cubic ordered Y3Sn0.5Ge0.5C (Fm-3m, #225) by LDA -> calculated bandgap 0.00 eV
monoclinic ScInSe3 (P2_1/m, #11) by r²SCAN -> calculated bandgap 1.59 eV
trigonal Ta4Nb5 (P-3m1, #164), with the lattice vectors of Ta4W5 by r²SCAN -> calculated bandgap 0.00 eV
tetragonal Mo3HfCN3 (P4mm, #99), with the lattice vectors of Ti3HfCN3 by HISS -> calculated bandgap 0.00 eV
tetragonal TaNbCu3Al3 (P4mm, #99), +3% (001) biaxial strain by PBEsol -> calculated bandgap 0.00 eV
Hf5In (P-62m) by HSE06 -> calculated bandgap 0.00 eV
tetragonal Ta2Pd (P4/nmm, #129) by r²SCAN -> calculated bandgap 0.00 eV
YInO3 (Pnma), -1.6% biaxial strain in the (010) plane by MS1 -> calculated bandgap 3.26 eV; vs experiment: unstrained YInO3 (P63cm): band gap = 3.8 eV (powder, diffuse reflectance edge)
tetragonal SrAuCuSi2 (I-4m2, #119), ε = +1.6% along [001], all other strain components zero by MS2 -> calculated bandgap 0.00 eV
orthorhombic In6P5Sb (C222, #21) by HISS -> calculated bandgap 1.27 eV; vs experiment: In6P5Sb (alloy, F-43m): band gap = 1.03 eV (film, 10 K, fit to optical absorption spectrum)
FeIr3 (P4/mmm), +3.6% biaxial strain in the (110) plane, other dimensions held by PBEsol -> calculated bandgap 0.00 eV
tetragonal Mg2LaAgF8 (I4/mmm, #139) by r²SCAN -> calculated bandgap 3.48 eV
γ-copper iodide (F-43m, #216), under 1 GPa pressure by r2SCAN+D3(BJ) -> calculated bandgap 1.81 eV; vs experiment: CuI (F-43m) at ambient pressure: band gap = 2.95 eV (298 K)
BaCaAuGa (R3m) by WC -> calculated bandgap 0.00 eV
orthorhombic Sr2OI2 (Ibam, #72) by HSEsol+SOC -> calculated bandgap 4.04 eV
hexagonal tantalum diphosphide (P6/mmm, #191) by MS1 -> calculated bandgap 0.00 eV
rhombohedral ordered Hg0.2Zn0.8S0.2Se0.8 (R3m, #160), -0.5% (10-10) biaxial strain by CAM-B3LYP -> calculated bandgap 3.65 eV
rhombohedral Mg2Pb2SnS5 (R3m, #160) by HSE06 -> calculated bandgap 0.77 eV
orthorhombic ordered Mg0.5Hg0.5O (Pmmn, #59) by PBEsol+D3(BJ) -> calculated bandgap 0.00 eV
monoclinic Sr2SnF8 (C2/m, #12) by PBEsol -> calculated bandgap 4.56 eV
trigonal HgZn5S3Se3 (P3m1, #156) by HSE06 -> calculated bandgap 1.83 eV
tetragonal ordered AlAs0.5Sb0.5 (I-42d, #122), +1.2% (001) biaxial strain by DD-r2SCANH -> calculated bandgap 1.81 eV
rhombohedral ordered Mg0.5Zn0.5S0.25Se0.75 (R3m, #160), with the lattice vectors of Cd2Zn2SSe3 by evGW0@r2SCAN -> calculated bandgap 3.07 eV
rhombohedral Na2GeTeO6 (R-3, #148) by HSE06 -> calculated bandgap 2.57 eV
monoclinic ordered Hf0.5Ti0.5Se2 (P2/m, #10), under 4 GPa pressure by r2SCAN+D3(BJ)+SOC -> calculated bandgap 0.00 eV
monoclinic lithium orthotantalate (C2/m, #12), (001)-plane biaxial strain: +2%, cell clamped out of plane by PBEsol -> calculated bandgap 2.82 eV; vs experiment: unstrained Li3TaO4 (alloy, Fm-3m): band gap = 4.65 eV
Ir3Cu (P4/mmm) by PBEsol -> calculated bandgap 0.00 eV
HfSnO4 (Cmmm), at 2.5 GPa by sX-LDA -> calculated bandgap 4.40 eV
cubic NbCoNiAl (F-43m, #216) by WC -> calculated bandgap 0.00 eV
monoclinic silver tantalate (C2/m, #12) by HISS -> calculated bandgap 3.98 eV
L10 NiFe, +0.5% (110) biaxial strain by HSE06 (remark: doubtful: it relaxed to a cell whose proportions differ from the given one's by over 8%) -> calculated bandgap 0.00 eV
monoclinic fluorine (P2_1/c, #14) by rVV10 -> calculated bandgap 2.50 eV